Calculated properties

formula & symmetry & case & observed & method & remark & result \\
\hline
Nb$_2$Ta$_2$Ti$_2$C$_3$ & C2/m & uniaxial [100] strain of +1.5% & - & SevenNet-0 (machine-learned potential) & - & strain energy 1.406 meV per atom; uniaxial stress σ (positive in tension) 2.182 GPa \\
HgAu$_2$SiSe$_3$Te & Cm & - & - & PBEsol & - & average of the 4 shortest interatomic distances from the Au site 2.684 Å \\
A15 SnNb$_3$ & - & - & C11 253.8 GPa (single crystal, 300 K, 24.5 at.% Sn, ultrasonic), C12 112.4 GPa (A15, single crystal), C44 39.6 GPa (300 K) & r2SCAN & doubtful: the cell is unstable against strain in DFT & single-crystal elastic constant C11 105.1 GPa; single-crystal elastic constant C12 203.0 GPa; single-crystal elastic constant C44 1.07 GPa \\
AgIn2Sb & P4/mmm & - & - & BEEF-vdW & - & DOS within ~0.2 eV of E$_F$ 0.445 states/eV per atom; ⟨v$_F$⟩ 9.432 10⁵ m/s \\
AlNi$_2$Mg & P4/mmm & - & - & SevenNet-l3i5 (machine-learned potential) & - & enthalpy of formation -0.5 eV per atom \\
InSbCl6 & C2/m & - & - & r2SCAN & - & average of the 2 shortest interatomic distances from the Cl site 2.595 Å \\
CuSrO$_6$I & P$\bar{3}$1c & - & - & MN12-L & - & calculated band gap 0.0 eV \\
Au$_2$Pt$_9$Mn & P4/mmm & ε$_{biax}$ = -0.75% in the (100) plane & - & r2SCAN & doubtful: the run may have ended in a false, metastable or unconverged electronic or spin state & net magnetic moment μ 0.1 μB per atom \\